Calculated properties

Q: What does rSCAN give for hexagonal CdSnS2 (P-6m2) (remark: doubtful: it includes the strain energy of another functional's geometry)?
A: The energy of formation is -0.38 eV/atom.

Task: estimate the GFN1-xTB (tight binding) result for trigonal W2Mo2SSe7 (P3m1) ((0001)-plane biaxial strain: -2.4%, cell clamped out of plane).
Answer: mean electron mass 0.96 m_e

Task: estimate the DFT-PBE result for triclinic YIn2Ga9N12 (P1) (biaxial ε_∥ = +1.5%, (010) plane).
Answer: volume 13.2 Å³/atom

Task: estimate the Tersoff (force field) result for cubic zinc oxide (F-43m) ([001], [110] shear strain component = +1.8%) (remark: without LO-TO splitting).
Answer: top optical phonon 663 cm-1
In the lab, ZnO (P63mc) shows a highest zone-centre phonon of 552 cm⁻¹ (the silent B1 mode, at 10 K, by inelastic neutron scattering, on a single crystal).

Q: What does DFT (LDA) give for tetragonal hafnium silicate (P-421m) (under 5 GPa pressure)?
A: The calculated band gap is 3.05 eV.
Experiment gives HfSiO4 (amorphous) at ambient pressure a band gap of 6.0 eV.

Task: estimate the DFT-PBE result for tetragonal CoGa2Te4 (P-42m).
Answer: volume 30.3 Å³/atom

Q: What does DFT-PBE give for α-potassium hydrogen difluoride (-1.5% [100] uniaxial strain) (remark: without LO-TO splitting)?
A: The top optical phonon is 1523 cm-1.
In experiments on unstrained KHF2 (I4/mcm), the highest zone-centre phonon is 1450 cm⁻¹ (infrared absorption between 90 and 293 K).

Q: What does CHGNet 0.3.0 (machine-learned potential) give for orthorhombic Ti3VO8 (Cmmm) (relaxed from Cmmm structure 1)?
A: The volume is 10.6 Å³/atom.

Task: estimate the DFT-r2SCAN result for cubic Cu3SbS4 (I-43m).
Answer: density 5.096 g/cm³, mean distance to the nearest neighbour 2.477 Å, lattice constant a 6.597 Å and mean distance from the Cu site to its 4 nearest neighbours 2.726 Å
In the lab, Cu3SbS4 (famatinite, I-42m) shows a density of 4.66 g/cm³.

Task: estimate the DFT-PBEsol result for zinc-blende Si0.5Ge0.5 (biaxial ε_∥ = -1.6%, (001) plane) (remark: without LO-TO splitting).
Answer: top optical phonon 416 cm-1
In experiments on Si0.5Ge0.5 (diamond-type random alloy, Fd-3m), the highest zone-centre phonon is 490 cm⁻¹ (film, 300 K, Raman scattering).

Task: estimate the DFT-PBEsol result for tetragonal lanthanum oxyfluoride (-3.6% [110] uniaxial strain).
Answer: calculated band gap 4.46 eV

Q: What does DFT (LDA) give for Pd6MnO8 (Fm-3m) (remark: doubtful: it includes the strain energy of another functional's geometry)?
A: The energy of formation is -0.52 eV/atom.

Task: estimate the DFT-PBE result for cubic perovskite cesium tin fluoride.
Answer: volume 22.0 Å³/atom
As measured, CsSnF3 (P21/c) has a volume of 22.72 Å³/atom (296 K, diffraction).

Task: estimate the MACE-MPA-0+D3(BJ) (machine-learned potential) result for monoclinic nickel diphosphide (biaxial ε_∥ = -1.6%, (100) plane) (remark: without LO-TO splitting).
Answer: top optical phonon 440 cm-1

Task: estimate the PBEsol+D3(BJ) result for monoclinic In2B2PSbAs2 (C2) (remark: doubtful: it includes the strain energy of another functional's geometry).
Answer: energy of formation 0.10 eV/atom

Task: estimate the GW (G0W0 from PBE) result for tetragonal ordered Ca0.5Sr0.5O2 (I422).
Answer: calculated smallest direct gap 5.409 eV